Calculated properties

zinc-blende mercury selenide [F-43m] | LAK | unit cell dimension a: 6.307 Å; vs experiment: a = 6.08 Å
omeiite (OsAs2) [Pnnm] | r2SCAN+D3 | unit cell dimension a: 5.402 Å | cell length b: 6.185 Å | unit cell dimension c: 3.022 Å; vs experiment: a = 5.406, b = 6.175, c = 2.994 Å (298 K, diffraction, on the paper's own axes)
cobalt triantimonide skutterudite | DFT (PBE) | unit cell dimension a: 9.119 Å; vs experiment: a = 9.039 Å
CoGa2O4 [Imma] | vdW-DF2 | unit cell dimension a: 5.963 Å | cell length b: 6.114 Å | unit cell dimension c: 8.628 Å